DFT results

formula & space group & system & experimental value & method & remark & result \\
\hline
ordered PbS$_{0.5}$Se$_{0.5}$ & Pmn2$_1$ & - & - & MACE-MPA-0 (machine-learned potential) & - & arithmetic mean of the Voigt and Reuss shear moduli 19.18 GPa; polycrystalline Young's modulus (Hill) 49.45 GPa; VRH Poisson's ratio 0.289; v$_L$ (polycrystal) 2.927 km/s; isotropic aggregate V$_S$ 1.595 km/s; Debye temperature from elastic wave velocities 172.5 K \\
BaPb$_2$Ti$_3$O$_9$ (barium lead titanium oxide) & P3m1 & - & - & PBE & doubtful: the cell and its end members may not have kept one structure & enthalpy of mixing ΔH$_{mix}$ from the R3m end members BaTiO$_3$ and PbTiO$_3$ 2.559 meV atom⁻¹ \\
CdInAlO4 & R3m & - & - & PBE & doubtful & static dielectric constant 11 \\
Mn$_3$NiTi$_2$O$_8$ (manganese nickel titanium oxide) & R$\bar{3}$m & - & - & PBEsol & not the ground state & volume 11 Å³/atom \\
Al6SbPAs4 & Cm & - & - & LDA & - & computed bandgap energy 1.3 eV \\
Al$_3$Sb$_2$P(110) surface & Cmc2$_1$ & 12.5-Å-thick slab & - & PBE & - & computed bandgap energy 1.2 eV \\
ordered Ta$_{0.5}$Nb$_{0.5}$N(100) surface & Imm2 & 7.3-Å-thick slab & - & PET-OMat-S (machine-learned potential) & - & surface energy 2.7 J/m² \\
Pd$_3$PtS$_4$ (palladium platinum sulfide) & Fmmm & - & - & PBEsol & - & compression modulus 122 GPa \\
TiS (titanium sulfide) & P$\bar{6}$m2 & Pb-on-Ti substitution (PbTi), substitution level 1/18 & - & vdW-DF-cx & - & mean density of states in a window of roughly ±0.4 eV centred on E$_F$ 0.431 states/eV per atom \\
TiGeSi & F222 & - & - & PET-OMat-S (machine-learned potential) & - & volume 15 Å³/atom \\
Ru & - & (0001) thin film, ~9 Å thick & - & r²SCAN & - & mean density of states in a window of roughly ±0.2 eV centred on E$_F$ 1.218 states/eV per atom \\
MgGeO3 & C2/m & - & MgGeO3 (C2/c): volume 10.88 Å³/atom (293 K, diffraction) & PBE & - & volume 11 Å³/atom \\